Calculated properties

PbVO2H (space group P4/mmm, #123) was studied in AM05 (remark: not the ground state), where its density of states within about 0.2 eV of the Fermi level equals 0.537 states/eV per atom, its spin polarisation near the Fermi level equals 6.19 % and its largest spin moment on one atom equals 0.859 μB.
When unstrained Ag2CdSiS4 (Pmn21) is measured, the band gap is 2.56 eV (powder, diffuse reflectance). Within DFT (PBEsol), wurtz-stannite Ag2CdSiS4 (+1.2% shear strain between [010] and [100]) is found to have a computed band gap of 1.0 eV.